Calculated properties

Compound & Symmetry & System & Functional & Remark & Result & expt. \\
\hline
Sc$_2$Ni$_2$Zn & Immm & - & MS-PBEl & doubtful: it includes the strain energy of another functional's geometry & ΔE$_f$ -0.50 eV atom⁻¹ & - \\
HfZrMo2Si2 & Cm & - & HSE03 & - & calculated band-gap energy 0.00 eV & - \\
In$_3$Al$_2$N$_5$ & I$\bar{4}$m2 & - & PBEsol+D3 & doubtful: it includes the strain energy of another functional's geometry & ΔE$_f$ -0.74 eV atom⁻¹ & - \\
Ca$_2$CoO$_3$ & Immm & - & CHGNet 0.3.0 (machine-learned potential) & - & lowest zone-center optical phonon frequency (negative if imaginary) 98.85 1/cm & - \\
CaBi$_2$HfO$_6$ & R3 & -1.2% biaxial strain in the (0001) plane & DFT-PBEsol & without LO-TO splitting & maximum zone-center phonon frequency (no LO-TO splitting) 649 1/cm & - \\
barium tin oxide & R$\bar{3}$ & - & DFT-PBEsol & - & cell volume per atom 16.0 Å³ per atom & BaSnO3 (Pm-3m): volume = 13.87 Å³/atom (diffraction) \\
Mg3ZnO4 & Cmmm & at 2 GPa & AM05 & - & calculated min. direct gap 3.401 eV & - \\
CaAlIn$_5$ & P4/mmm & - & hybrid DFT (HSE06) & - & calculated band-gap energy 0.00 eV & - \\
LaScCuSi$_2$ & I$\bar{4}$m2 & - & LAK & - & average DOS within approximately ±0.2 eV of the Fermi level 0.486 states/eV per atom & - \\
PoTeSe$_4$ & C2 & - & PET-MAD-S 1.6+D3(BJ) (machine-learned potential) & - & bulk modulus B 20 GPa & - \\
AgCuHgSnS$_4$ & I$\bar{4}$ & - & DFT-PBEsol & - & calculated band-gap energy 0.00 eV & - \\
Sr$_2$Si$_3$GeO$_{10}$ & P$\bar{1}$ & on the lattice of Ca2Si3GeO10 & DFT (r2SCAN) & - & calculated min. direct gap 5.444 eV & - \\